Computed values

Bi-IV (space group Cmce, no. 64), -1.5% biaxial strain in the (100) plane by DFT-PBEsol -> longest Bi bond length in the first coordination shell 3.729 Å, strain along the (100) plane normal 1.900 %
ZrGeTi2O8 (space group P3), at 8 GPa by MACE-MPA-0 (machine-learned potential) -> cell volume per atom 18.0 Å³/atom
ordered Hf0.5Zr0.5SnSe4, 2D slab, -1.2% uniaxial strain along a shortest lattice vector by optB88-vdW -> vacuum work function 6.01 eV
PdTe2 (space group P-3m1) by DFT (LDA) -> density of states within about 0.2 eV of the Fermi energy 0.449 states/eV per atom, mean carrier speed at the Fermi energy 7.232 10⁵ m/s
ordered Mo0.75W0.25S2 (space group Imm2, no. 44) by PET-OMat-S+D3(BJ) (machine-learned potential) -> formation energy -1.00 eV/atom
YSi2TaO8 (space group I-4m2, no. 119) by HSEsol -> calculated smallest valence-to-conduction band gap at the same k-point 5.378 eV
ordered Hf0.125Zr0.875N (space group C2/m, no. 12), -2.25% biaxial strain in the (001) plane by DFT-PBEsol -> unit-cell edge length a 10.87 Å, b 6.287 Å, unit-cell parameter c 5.654 Å, volumetric mass density 8.429 g/cc, avg. NN distance rNN 2.240 Å, min. Zr–1NN distance 2.251 Å
ScGe2SbTe5 (space group P3m1, no. 156) by DFT (LDA) (remark: doubtful: it includes the strain energy of another functional's geometry) -> formation energy -0.38 eV/atom
YIn2N3 (space group Immm, no. 71) by DFT-PBE -> unit-cell edge length a 3.376 Å, b 4.848 Å, unit-cell parameter c 9.935 Å, volumetric mass density 7.364 g/cc, avg. NN distance rNN 2.346 Å, min. N–1NN distance 2.327 Å
TaO2F (space group P4/mmm) by DFT-PBEsol -> cell volume per atom 15.2 Å³/atom
LiBiO2 (space group P4mm) by MACE-MPA-0+D3(BJ) (machine-learned potential) -> cell volume per atom 14.4 Å³/atom [expt.: LiBiO2 (Ibam): volume = 14.51 Å³/atom (diffraction)]
CdSe (space group P3221), on the lattice of HgSe by SCAN -> calculated bandgap energy 0.35 eV [expt.: unstrained CdSe (hexagonal, P63mc): band gap = 1.7 eV]